{"compound": "Ni3In2Bi", "space_group": "P63/mmc, hexagonal", "method": "LDA", "density of states within about 0.4 eV of the Fermi level [states/eV per atom]": 0.542}
{"compound": "Zr2TiCo3Cu6", "space_group": "Cmcm, orthorhombic", "method": "r2SCAN+rVV10", "density of states within about 0.4 eV of the Fermi level [states/eV per atom]": 0.362}
{"compound": "MnSn2", "space_group": "I4/mcm", "method": "r2SCAN", "density of states within about 0.4 eV of the Fermi level [states/eV per atom]": 0.615, "spin polarisation near the Fermi level [%]": -32.12, "largest spin moment on one atom [μB]": 3.800, "experimental value": "ordered moment 2.33 μB (for Mn, neutron diffraction)"}
{"compound": "Mo4ReS9Te", "space_group": "Cm, monoclinic", "system": "-1.6% biaxial strain in the (001) plane", "method": "r2SCAN+D3(BJ)", "density of states within about 0.4 eV of the Fermi level [states/eV per atom]": 0.423, "spin polarisation near the Fermi level [%]": 14.19, "largest spin moment on one atom [μB]": 0.525}
{"compound": "UIrSi", "space_group": "Pnma, orthorhombic", "method": "PBEsol", "density of states within about 0.4 eV of the Fermi level [states/eV per atom]": 1.712, "spin polarisation near the Fermi level [%]": 41.94, "largest spin moment on one atom [μB]": 0.962}
{"compound": "InGaAs2", "space_group": "P4/mmm", "method": "LDA", "density of states within about 0.4 eV of the Fermi level [states/eV per atom]": 0.545}
{"compound": "TiIr2", "space_group": "I41/amd", "system": "on the lattice of TiCo2", "method": "r2SCAN", "remark": "doubtful: a control may not isolate what it is meant to, or may not be quite as described", "density of states within about 0.4 eV of the Fermi level [states/eV per atom]": 0.462}
{"compound": "TiTa2NbS8", "space_group": "P2/m, monoclinic", "method": "r2SCAN-L", "density of states within about 0.4 eV of the Fermi level [states/eV per atom]": 0.498}
{"compound": "Hf2MoCo6Al3", "space_group": "P4/mmm, tetragonal", "system": "+3.6% biaxial strain in the (001) plane, other dimensions held", "method": "PBEsol", "density of states within about 0.4 eV of the Fermi level [states/eV per atom]": 0.670, "spin polarisation near the Fermi level [%]": 7.99, "largest spin moment on one atom [μB]": 1.240, "mean in-plane stress, positive in tension [GPa]": 12.51}
{"compound": "Zr6IrBiSb", "space_group": "P-62m", "method": "PBEsol", "density of states within about 0.4 eV of the Fermi level [states/eV per atom]": 0.809, "energy relative to the P-6 order [meV/atom]": 0.757}
{"compound": "HfCr2AlC2", "space_group": "P63/mmc", "method": "AM05", "density of states within about 0.4 eV of the Fermi level [states/eV per atom]": 0.664, "spin polarisation near the Fermi level [%]": 30.95, "largest spin moment on one atom [μB]": 1.446}
{"compound": "HfMn2Ni9", "space_group": "P4/mmm, tetragonal", "system": "-0.75% uniaxial strain along [100]", "method": "HSE06", "density of states within about 0.4 eV of the Fermi level [states/eV per atom]": 0.233, "spin polarisation near the Fermi level [%]": -20.72, "largest spin moment on one atom [μB]": 3.970}
{"compound": "Hf5Ga3", "space_group": "P63/mcm, hexagonal", "system": "+1.6% biaxial strain in the (0001) plane, other dimensions held", "method": "r2SCAN", "density of states within about 0.4 eV of the Fermi level [states/eV per atom]": 0.681, "energy relative to the unstrained cell [meV/atom]": 10.02, "mean in-plane stress, positive in tension [GPa]": 5.099}
{"compound": "Fe6Cu3PdNi2", "space_group": "P4/mmm, tetragonal", "method": "PBEsol", "density of states within about 0.4 eV of the Fermi level [states/eV per atom]": 0.819, "spin polarisation near the Fermi level [%]": -48.08, "shear modulus (Hill average) [GPa]": 87.80, "Young's modulus (Hill average) [GPa]": 228.6, "elastic constant C11 [GPa]": 349.7, "elastic constant C12 [GPa]": 71.17}
{"compound": "Ge3Bi2Te6", "space_group": "R3m, rhombohedral", "method": "rVV10", "density of states within about 0.4 eV of the Fermi level [states/eV per atom]": 0.244}
{"compound": "TaNb2MoW12", "space_group": "Fmmm, orthorhombic", "method": "HSE06", "density of states within about 0.4 eV of the Fermi level [states/eV per atom]": 0.329}
{"compound": "W6CoPtNi4", "space_group": "Amm2", "system": "-4.5% biaxial strain in the (100) plane, other dimensions held", "method": "OFR2", "density of states within about 0.4 eV of the Fermi level [states/eV per atom]": 0.733, "energy relative to the unstrained cell [meV/atom]": 138.6, "mean in-plane stress, positive in tension [GPa]": -40.81}
{"compound": "RhCo3Ni2Ga6", "space_group": "I4/mmm, tetragonal", "system": "+3% biaxial strain in the (110) plane, other dimensions held", "method": "HSE06", "density of states within about 0.4 eV of the Fermi level [states/eV per atom]": 0.243, "spin polarisation near the Fermi level [%]": -2.17, "largest spin moment on one atom [μB]": 1.679}
{"compound": "Hf2Zr2TiSe10", "space_group": "R3m, rhombohedral", "method": "BEEF-vdW", "density of states within about 0.4 eV of the Fermi level [states/eV per atom]": 0.487}
{"compound": "Pt6Cu8SnPb", "space_group": "P-1", "system": "-0.5% biaxial strain in the (001) plane", "method": "HSE06", "density of states within about 0.4 eV of the Fermi level [states/eV per atom]": 0.234}
{"compound": "Mo2Re2S5TeSe2", "space_group": "Pm, monoclinic", "system": "+1.5% uniaxial strain along [100]", "method": "r2SCAN", "density of states within about 0.4 eV of the Fermi level [states/eV per atom]": 0.412}
{"compound": "PdSn3", "space_group": "Cmce, orthorhombic", "system": "-0.5% biaxial strain in the (001) plane", "method": "PBEsol", "density of states within about 0.4 eV of the Fermi level [states/eV per atom]": 0.365, "energy relative to the unstrained cell [meV/atom]": 0.573, "mean in-plane stress, positive in tension [GPa]": -0.679}
{"compound": "Ge5C", "space_group": "Fmmm, orthorhombic", "method": "SG4", "density of states within about 0.4 eV of the Fermi level [states/eV per atom]": 0.173}
{"compound": "NiCo5Ge3", "space_group": "P63/mcm, hexagonal", "method": "LDA", "density of states within about 0.4 eV of the Fermi level [states/eV per atom]": 1.082, "spin polarisation near the Fermi level [%]": -10.06, "largest spin moment on one atom [μB]": 0.270}
{"compound": "MnCu2", "space_group": "Pnma, orthorhombic", "system": "on the lattice of MnPt2", "method": "PBEsol", "density of states within about 0.4 eV of the Fermi level [states/eV per atom]": 0.649, "largest spin moment on one atom [μB]": 3.701}
{"compound": "Cr6FeCoB4", "space_group": "Amm2, orthorhombic", "method": "PBEsol", "density of states within about 0.4 eV of the Fermi level [states/eV per atom]": 0.758}
{"compound": "MnRh2Cd4", "space_group": "P4/mmm, tetragonal", "method": "HSE06", "density of states within about 0.4 eV of the Fermi level [states/eV per atom]": 0.341, "largest spin moment on one atom [μB]": 4.548}
{"compound": "Nb3HfO8", "space_group": "Pmmm, orthorhombic", "system": "+2% uniaxial strain along [100]", "method": "vdW-DF-cx", "density of states within about 0.4 eV of the Fermi level [states/eV per atom]": 0.516}
{"compound": "MgCd2Sc6Al3", "space_group": "C2/m, monoclinic", "method": "r2SCAN", "density of states within about 0.4 eV of the Fermi level [states/eV per atom]": 0.648, "shear modulus (Hill average) [GPa]": 42.23, "Young's modulus (Hill average) [GPa]": 106.5, "Poisson's ratio (Hill average)": 0.261, "longitudinal speed of sound in a polycrystal [km/s]": 5.707, "transverse speed of sound in a polycrystal [km/s]": 3.245}
{"compound": "Ta2Pd2GeSi", "space_group": "Pmc21, orthorhombic", "method": "r2SCAN", "density of states within about 0.4 eV of the Fermi level [states/eV per atom]": 0.492}
{"compound": "Ir5Co", "space_group": "Amm2", "system": "spins up-down-up-down", "method": "r2SCAN", "density of states within about 0.4 eV of the Fermi level [states/eV per atom]": 1.092, "largest spin moment on one atom [μB]": 1.951}
{"compound": "V2Pt3S6Se4", "space_group": "P3m1, trigonal", "system": "on the lattice of Nb2Pt3S6Se4", "method": "r2SCAN+D3(BJ)", "density of states within about 0.4 eV of the Fermi level [states/eV per atom]": 0.355, "spin polarisation near the Fermi level [%]": 71.83, "largest spin moment on one atom [μB]": 1.448}